Computed values

When BaAl (Imma) is calculated with rev-vdW-DF2, the DOS within ~0.2 eV of EF is 0.641 states/eV per atom and the Fermi velocity averaged over the Fermi surface is 4.946 10⁵ m/s. When trigonal Pb2AuNi (P-3m1, #164) (-1.2% biaxial strain in the (10-10) plane) is calculated with r2SCAN, the DOS within ~0.2 eV of EF is 0.539 states/eV per atom, the Fermi velocity averaged over the Fermi surface is 7.205 10⁵ m/s, the E_strain is 2.515 meV atom⁻¹ and the mean in-plane stress σ∥ (positive = tensile) is -1.485 GPa. We ran PBEsol on WZnAl2 (I-4m2) (+2% biaxial strain in the (001) plane, other dimensions held) and found that its DOS within ~0.2 eV of EF is 0.147 states/eV per atom, its E_strain is 13.89 meV atom⁻¹ and its mean in-plane stress σ∥ (positive = tensile) is 7.352 GPa. When rhombohedral Au3PtCa2 (R-3m, #166) (on the lattice of Ca2PtNi3) is calculated with HSE06, the DOS within ~0.2 eV of EF is 0.390 states/eV per atom. When tetragonal InCuCa2 (P4/mmm, #123) is calculated with rev-vdW-DF2, the DOS within ~0.2 eV of EF is 0.703 states/eV per atom. When tetragonal ordered Mg3Al0.5Ga0.5 (P4/mmm, #123) (on the lattice of Mg6AlSn) is calculated with PBEsol, the DOS within ~0.2 eV of EF is 0.435 states/eV per atom. When Cu2Sb-type MnAlGe (P4/nmm) (-1% biaxial strain in the (110) plane) is calculated with HSE06, the DOS within ~0.2 eV of EF is 0.271 states/eV per atom, the spin polarisation in the vicinity of the Fermi level is -19.15 % and the maximum local spin moment is 3.807 μB. In the lab, unstrained MnAlGe (P4/nmm) shows an ordered moment of 1.4 μB (powder, for Mn, neutron diffraction). We ran PBEsol on cubic Co3Mn (Pm-3m, #221) and found that its DOS within ~0.2 eV of EF is 1.403 states/eV per atom, its Fermi velocity averaged over the Fermi surface is 2.705 10⁵ m/s, its spin polarisation in the vicinity of the Fermi level is 33.27 % and its maximum local spin moment is 2.165 μB. Experimentally, Co0.75Mn0.25 (alloy, Fm-3m) has an ordered moment of 0.6 μB (for Co, average moment).